Calculated properties

Mg-Nb-Ru compound MgNb2Ru3 in P4/mmm, tetragonal
functional: GGA-PBEsol
lowest ω_opt(Γ) (< 0 if imaginary): 95.52 cm^-1

Rb2NaInI3Cl in Pm, monoclinic
functional: GGA-PBEsol
hole effective mass (harmonic mean over directions): 1.003 m_e
largest normal-mode wavenumber at the simulation cell's Brillouin-zone center: 148.3 cm^-1

calcium zinc oxide (Ca4ZnO5) in I4, tetragonal
functional: rigid-ion Morse (force field)
G_VRH: 67.44 GPa
E_VRH: 170.1 GPa
second-order elastic constant C11: 242.5 GPa
second-order elastic constant C12: 77.97 GPa
second-order elastic constant C13: 50.12 GPa
second-order elastic constant C33: 230.5 GPa

TaNbCS2 in C2/m, monoclinic, on the lattice of TaNbCSe2
functional: HISS
calculated energy gap: 0.00 eV

beryllium silver tin selenide (BeAg2SnSe4) in I-4, tetragonal
functional: GGA-PBEsol
formation energy: -0.34 eV atom⁻¹

Ga3AlP3N in Pm
functional: HSE06
average volume per atom: 17.6 Å^3/atom

GaAlB2Sb4 in Amm2, orthorhombic
functional: r²SCAN
lowest ω_opt(Γ) (< 0 if imaginary): 57.10 cm^-1
average κL at room temperature: 38.31 W/(m K)
average lattice thermal conductivity of the isotopically pure crystal at room temperature: 40.39 W/(m K)

Sc3GaAlN5 in R3m, +3% uniaxial strain along [0001]
functional: HSEsol
calculated smallest direct gap: 3.496 eV

gold germanide (Au5Ge) in C2/m, monoclinic
functional: HISS
remark: doubtful: it relaxed to a cell whose proportions differ from the given one's by over 8%
calculated energy gap: 0.00 eV

LiC2O2 in C2/m, monoclinic
functional: HISS
calculated smallest direct gap: 4.805 eV

nickel tin antimonide (NiSnSb) in F-43m, cubic
functional: PET-OMat-S (machine-learned potential)
average volume per atom: 21.3 Å^3/atom

Nb-Mo compound Nb3Mo5 in Cmmm, orthorhombic
functional: r²SCAN
average volume per atom: 16.4 Å^3/atom

vanadium manganese silicide (V2Mn3Si) in R-3m, rhombohedral
functional: SevenNet-l3i5 (machine-learned potential)
compression modulus: 181 GPa

Mn-Co-Zn compound Mn2CoZn in P4mm, tetragonal, at 10 GPa
functional: r²SCAN
lowest ω_opt(Γ) (< 0 if imaginary): 200.0 cm^-1

hexagonal gadolinium oxide, -2.4% biaxial strain in the (10-10) plane
functional: HISS
average volume per atom: 13.9 Å^3/atom
expt.: unstrained Gd2O3 (Ia-3): volume 15.70 Å³/atom (diffraction)

Zr-Pt-Cu-Al compound ZrPtCuAl in F-43m, cubic
functional: r²SCAN
lowest ω_opt(Γ) (< 0 if imaginary): 87.03 cm^-1

zirconium platinum silicide (Zr2PtSi2) in Immm, orthorhombic
functional: GGA-PBEsol
average volume per atom: 16.6 Å^3/atom

ordered Hf0.5Zr0.5Cu in P4mm, tetragonal
functional: LDA
average volume per atom: 16.1 Å^3/atom

yttrium chromium indium nitride (Y6Cr2InN3) in C2/m, monoclinic
functional: HSE06
remark: not the ground state
D(E) averaged from about 0.4 eV below to about 0.4 eV above EF: 0.465 states/eV per atom
spin polarization P close to the Fermi level: 6.87 %
largest atomic spin magnetic moment: 4.458 Bohr magnetons
ΔH_mix relative to Y2InN (R-3m) and Y2CrN (R-3m): -6.449 meV atom⁻¹

tin sesquioxide in C2/m, monoclinic
functional: LDA
average volume per atom: 14.7 Å^3/atom

Cd6SSe4Te in P3m1
functional: PET-MAD-S 1.6 (machine-learned potential)
compression modulus: 47 GPa

barium strontium scandium telluride (BaSrSc2Te6) in Cm, monoclinic
functional: GGA-PBEsol
remark: doubtful
static dielectric constant: 19.5

Ta-Ni compound TaNi5 in Cmmm, orthorhombic, -2.25% biaxial strain in the (001) plane, other dimensions held
functional: PET-OMat-S (machine-learned potential)
remark: without LO-TO splitting
highest phonon wavenumber at q = 0 (without LO–TO splitting): 295 cm^-1

AlBP2 in P3m1, trigonal
functional: PET-OMAD-S (machine-learned potential)
average κL at room temperature: 57.16 W/(m K)
in-plane (⊥ c) lattice thermal conductivity at room temperature: 60.58 W/(m K)
c-axis lattice thermal conductivity at room temperature: 50.31 W/(m K)
average lattice thermal conductivity of the isotopically pure crystal at room temperature: 58.01 W/(m K)

CrFeCoSi in F-43m
functional: r²SCAN
remark: doubtful; without LO-TO splitting
highest phonon wavenumber at q = 0 (without LO–TO splitting): 335 cm^-1

Mg-Rh compound Mg2Rh in C2/c, monoclinic
functional: r²SCAN+SOC
average volume per atom: 16.4 Å^3/atom

CaBr3 in P-1
functional: r²SCAN
remark: without LO-TO splitting
highest phonon wavenumber at q = 0 (without LO–TO splitting): 236 cm^-1

TiAuAl in P-6m2
functional: GGA-PBEsol
average volume per atom: 16.2 Å^3/atom

Cu2ZnSiSSe3 in Cm, -0.8% biaxial strain in the (001) plane
functional: PBE0
calculated smallest direct gap: 2.513 eV
elastic strain energy: 0.760 meV atom⁻¹
average in-plane normal stress (+ tensile, − compressive): -0.744 GPa

InGaAl2N3Sb in Pm, monoclinic, on the lattice of InGaAl2N3As
functional: OFR2
D(E) averaged from about 0.2 eV below to about 0.2 eV above EF: 0.200 states/eV per atom

Rb3K3TeS2Se3 in R3, rhombohedral
functional: GGA-PBEsol
CBM effective mass: 0.35 m_e

V3Re in Fm-3m
functional: r²SCAN
electrical resistivity at 300 K: 9.7 micro-ohm cm